Computed values

formula & symmetry & case & theory & remark & result & observed \\
\hline
MgCdZnTe$_{3}$(010) & Imm2 & 6.7 Å thin film & DFT (PBEsol) & - & VBM depth below vacuum 5.31 eV & - \\
Al$_{3}$BNP$_{3}$(010) & Cm & 8.7 Å thin film & DFT (r2SCAN) & - & E$_{vac}$ − E$_{CBM}$ 4.32 eV & - \\
Fe7Ni2 & - & (0001) film, about 7 Å thick ({111} on the underlying cubic axes), with Co for the outermost Fe & DFT (LDA) & - & vacuum work function 4.69 eV & - \\
Pb$_{6}$SnPTe$_{6}$ & P1 & near configuration & DFT (r2SCAN) & doubtful & pair interaction energy E$_{int}$ (negative values indicate attraction) -0.207 eV & - \\
PdAg$_{3}$ & Pmmn & - & DFT (PBEsol) & - & formation energy from the elements -0.04 eV/atom & - \\
zinc cyanamide(10$\bar{1}$0) & R$\bar{3}$m & 9.3 Å thin film & hybrid DFT (HSE06) & - & calculated energy gap 2.14 eV & bulk ZnCN2 (I-42d): band gap 4.32 eV (indirect gap) \\
VRh2Ga & I4/mmm & - & DFT (r2SCAN) & - & D(E) averaged from about 0.4 eV below to about 0.4 eV above E$_{F}$ 0.616 states/eV per atom; spin polarization near the Fermi level 45.88 %; maximum spin magnetic moment on a single atom 0.844 Bohr magnetons & - \\
SnGe4S2Te3 & Cm & O substituting for S (3-fold site), 1 in 6 & GAM & doubtful: it includes the strain energy of another functional's geometry & substitutional energy -2.06 eV & - \\
Rb$_{2}$ZrBr$_{3}$Cl$_{3}$ & Fmm2 & - & DFT (r2SCAN) & - & V/N 32.2 Å^3/atom & - \\
CdAlCl4 & P-1 & sheet, 1 layer & HSE06+D3 & - & E$_{vac}$ − E$_{CBM}$ 3.05 eV & - \\
Pt$_{2}$B & P6$_{3}$/mmc & chlorine-for-boron substitution, 1/8 substitution & hybrid DFT (HSE06) & - & D(E) averaged from about 0.4 eV below to about 0.4 eV above E$_{F}$ 0.290 states/eV per atom & - \\
AuAg$_{6}$Zn$_{2}$(110) & C2/m & 11.4 Å thin film & DFT (r2SCAN) & - & calculated energy gap 0.00 eV & - \\
VWMoRu & F-43m & (110) surface, 4.3 Å film & MS1 & - & D(E) averaged from about 0.2 eV below to about 0.2 eV above E$_{F}$ 0.916 states/eV per atom & - \\
ordered Ta$_{0.75}$Nb$_{0.25}$Ru & P4/mmm & - & DFT (PBEsol) & - & bulk elastic modulus 260 GPa & - \\
TiNb$_{2}$Si$_{3}$Ge$_{3}$ & C2 & - & DFT (r2SCAN) & - & v$_{t}$ (polycrystal) 4.458 km/s; elastic Debye temperature θ$_{D}$ 590.4 K & - \\
PdPb$_{2}$ & - & (100) thin film, approximately 14 Å thick, with Sn on the outermost Pb sites & DFT (LDA) & - & calculated energy gap 0.00 eV & - \\
In$_{3}$AlAs$_{2}$Sb$_{2}$ & R3m & - & r2SCAN+SOC & - & formation energy from the elements -0.29 eV/atom & - \\
MnRh$_{3}$Al$_{4}$ & P4/mmm & - & DFT (PBEsol) & - & V/N 12.9 Å^3/atom & - \\
merenskyite (palladium ditelluride) & - & cadmium-for-palladium substitution, x_Cd = 11.1% & DFT (r2SCAN) & - & lattice parameter a 4.107 angstrom; c 5.262 angstrom; ⟨d$_{NN}$⟩ (dopant site, 6-fold coordination) 2.914 angstrom; atomic volume change ΔΩ/Ω$_{0}$ 2.044 % & - \\
PtNiAuGa & P4mm & - & DFT (PBEsol) & - & calculated energy gap 0.00 eV & - \\
YZnGeN$_{3}$ & Cc & indium-for-germanium substitution, 1/6 substitution & r2SCAN-L & - & total magnetic moment per cell 1 Bohr magnetons; maximum spin magnetic moment on a single atom 0.273 Bohr magnetons & - \\
In2SSe2 & C2/m & - & rVV10 & doubtful & directional harmonic mean hole mass ⟨1/m$_{h}$*⟩⁻¹ 0.721 mₑ & - \\
TiTaCu & P4/nmm & (100) surface, 9.5 Å film & WC & - & D(E) averaged from about 0.2 eV below to about 0.2 eV above E$_{F}$ 1.027 states/eV per atom & - \\
ilmenite-type ZnGeO3 & R-3 & Sn substituting for Zn, 1 in 8 & TM & doubtful: it includes the strain energy of another functional's geometry & substitutional energy 2.23 eV & - \\
Y$_{6}$Ga$_{6}$SeS$_{2}$ & C2/m & - & DFT (r2SCAN) & - & D(E) averaged from about 0.4 eV below to about 0.4 eV above E$_{F}$ 0.221 states/eV per atom; alloy formation enthalpy from the R$\bar{3}$m parent compounds Y$_{2}$Ga$_{2}$Se and Y$_{2}$Ga$_{2}$S 3.135 meV per atom & - \\
Ag$_{4}$Cu$_{3}$(001) & C2/m & 7.5 Å thin film & HISS & - & vacuum work function 3.94 eV & - \\
BaIr & P6$_{3}$/mmc & - & DFT (r2SCAN) & - & V/N 37.8 Å^3/atom & - \\
Zr$_{3}$NiAuCuAl$_{3}$ & P3 & neutral vacancy on the aluminum sublattice, 27-atom host supercell & DFT (r2SCAN) & - & average outward displacement of the defect's nearest neighbors 0.000 angstrom; maximum displacement of a host atom from its unrelaxed position 0.071 angstrom & - \\
Mo$_{4}$S$_{5}$Se$_{2}$Te & Pm & 2D form, 1L & HISS & - & calculated energy gap 2.17 eV & - \\
TaIrSi(110) & Pnma & 9.7 Å thin film & DFT (PBEsol) & - & surface energy per unit area 3.04 J m-2 & - \\
HfSn7B4N4 & Cm & - & PET-OMat-S (machine-learned potential) & - & bulk elastic modulus 37 GPa & - \\
VMo$_{2}$TaS$_{8}$ & Pmm2 & niobium-for-molybdenum substitution (site 2 of 2), 1/4 substitution & r2SCAN+rVV10 & - & substitutional energy -0.55 eV & - \\